Formula  Space group  System  Method  Calculated band gap [eV]  experiment
BaHfO₆SrV  F-43m  spins ferromagnetic  r2SCAN  0.00  -
YRu₃B₂ (yttrium ruthenium boride)  P6/mmm  -  HSE12s  0.00  band gap = 0 eV (a metal, no gap)